DFT results

Crystal	Symmetry	System	Method	Result	measured
ZnIn2S4	-	sheet, two layers, parallel, S over a deeper S	PBE+D3(BJ)	cell parameter a 3.878 angstrom; mean nearest-neighbor separation 2.439 angstrom; vertical height h between the lowest and highest atoms 21.72 angstrom; center-to-center interlayer distance 12.24 angstrom	-
Pd2BiSn	P-6m2	-	GGA-PBE	cell parameter a 4.186 angstrom; c 5.798 angstrom; crystal density 10.20 g/cc; mean nearest-neighbor separation 2.807 angstrom; average nearest-neighbor distance around Pd (CN = 8) 2.839 angstrom	-
PbBr2	-	sheet, two layers, parallel, Br over a deeper Br	rev-vdW-DF2	cell parameter a 4.398 angstrom; mean nearest-neighbor separation 3.058 angstrom; vertical height h between the lowest and highest atoms 9.741 angstrom; center-to-center interlayer distance 6.335 angstrom	-
LaLuGeI2	-	sheet, two layers, parallel, I over Lu	PBE+D3(BJ)	cell parameter a 4.274 angstrom; mean nearest-neighbor separation 3.025 angstrom; vertical height h between the lowest and highest atoms 17.81 angstrom; center-to-center interlayer distance 10.59 angstrom	-
InTe	-	sheet, two layers, turned 180°, Te over In	PBE+D3(BJ)	cell parameter a 4.307 angstrom; mean nearest-neighbor separation 2.824 angstrom; vertical height h between the lowest and highest atoms 14.41 angstrom; center-to-center interlayer distance 8.798 angstrom	-
CdHgZnSe3	P3m1	-	GGA-PBEsol	cell parameter a 4.202 angstrom; c 10.39 angstrom; crystal density 6.431 g/cc; mean nearest-neighbor separation 2.546 angstrom; average nearest-neighbor distance around Se (CN = 4) 2.584 angstrom	-
hexagonal Na3Bi	P63/mmc	-	GGA-PBEsol	cell parameter a 5.407 angstrom; c 9.622 angstrom; crystal density 3.789 g/cc; mean nearest-neighbor separation 3.161 angstrom; average nearest-neighbor distance around Bi (CN = 11) 3.349 angstrom	a = 5.448 Å (X-ray diffraction), density = 3.7 g/cm³
MoSTe	-	2D slab, bilayer, 0° twist, Te atop Mo	r²SCAN+D3(BJ)	cell parameter a 3.352 angstrom; mean nearest-neighbor separation 2.520 angstrom; vertical height h between the lowest and highest atoms 10.02 angstrom; center-to-center interlayer distance 6.669 angstrom	-